Calculated properties

Zr2Ir (space group #140), [100]–[001] shear strain: +4.5% by OFR2 → density of states within about 0.2 eV of the Fermi level 1.134 states/eV per atom, energy relative to the unstrained cell 4.592 meV/atom, shear stress 1.618 GPa
cubic perovskite SrFeO3 (space group Pm-3m) by v2-sregTM → density of states within about 0.2 eV of the Fermi level 0.217 states/eV per atom, spin polarisation near the Fermi level -26.77 %, largest spin moment on one atom 2.958 μB [lab value: ordered moment = 2.96 μB (for Fe, at 2 K, by neutron diffraction, on a single crystal)]